DFT results

## ordered Mo0.75W0.25Se2 [Imm2, No. 44], ε_biax = +1.2% in the (010) plane
GFN1-xTB (tight binding) results
m_h* (harmonic average over directions): 0.921 m0
energy relative to the unstrained structure: 2.809 meV atom⁻¹
average in-plane stress (tensile positive): 1.890 GPa

## PbV5Ge6 [P3m1], on the lattice of PbSi5Ge6
PBEsol results
net spin moment: 0.05 μB/atom

## rock-salt yttrium nitride
PBE results
volume: 14.7 A^3/atom
experiment: volume 14.50 Å³/atom (diffraction)

## antifluorite Mg2Sn [Fm-3m]
LDA results
compression modulus: 47 GPa
experiment: bulk modulus 41.3 GPa (single crystal, from measured single-crystal elastic constants)

## TlSe-type thallium monosulfide, under an applied pressure of 2 GPa
r2SCAN results
lattice parameter along the a axis: 7.686 Å
lattice parameter c: 6.821 Å
mass density: 7.795 g/cc
nearest-neighbor distance averaged over all atoms: 2.749 Å
experiment: TlS (TlSe type, I4/mcm) at ambient pressure: a = 7.77, c = 6.79 Å (polycrystal, X-ray diffraction); TlS (tetragonal, I4/mcm) at ambient pressure: density 7.62 g/cm³

## Sr3HfTiO7 [I4mm, No. 107], ε_biax = -2% in the (110) plane
r2SCAN results
m_h* (harmonic average over directions): 1.444 m0
energy relative to the unstrained structure: 11.11 meV atom⁻¹
average in-plane stress (tensile positive): -6.419 GPa

## Zr3Ge3N8 [R3, No. 146], ε_biax = +2.4% in the (0001) plane
WC results
calculated bandgap energy: 0.86 eV

## rock-salt rubidium chloride
LDA results
calculated minimum vertical band gap: 4.853 eV
experiment: band gap 8.29 eV

## SnBi [P63/mmc, No. 194]
r2SCAN results
volume: 31.8 A^3/atom

## PbSnO2 [P4mm, No. 99], uniaxial strain ∥ [001]: -2%
PBE+D3(BJ) results
remark: without LO-TO splitting
highest Γ-point phonon frequency: 426 cm⁻¹

## ordered W0.5Mo0.5Se2 [P-3m1, No. 164], with the lattice vectors of WMoS4
PBE+D3(BJ) results
nearest-neighbor distance averaged over all atoms: 2.493 Å
⟨d_NN⟩ (Se site, 3-fold coordination): 2.493 Å

## Ca2TiSnO6 [Pmm2, No. 25]
PBE results
lowest optical phonon frequency at Γ (imaginary shown as negative): 60.77 cm⁻¹
mean electronic dielectric constant ε_∞: 4.557
polarization-averaged long-wavelength refractive index: 2.135

## ordered Hf0.5Zr0.5NF [P-4m2, No. 115], uniaxial strain ∥ [110]: +1%
PBEsol results
lowest optical phonon frequency at Γ (imaginary shown as negative): 102.7 cm⁻¹
mean electronic dielectric constant ε_∞: 6.450

## Tl2La2Sb2O [Imm2, No. 44]
MACE-MPA-0 (machine-learned potential) results
formation energy from the elements: -1.20 eV per atom

## TaW2 [Fmmm, No. 69], uniaxial strain ∥ [100]: -2%
EAM (force field) results
energy relative to the unstrained structure: 6.003 meV atom⁻¹
applied uniaxial stress (σ > 0 for tension): -5.829 GPa

## Ce3In [Pm-3m, No. 221], ε_biax = +0.75% in the (110) plane
PET-OMat-S (machine-learned potential) results
volume: 28.6 A^3/atom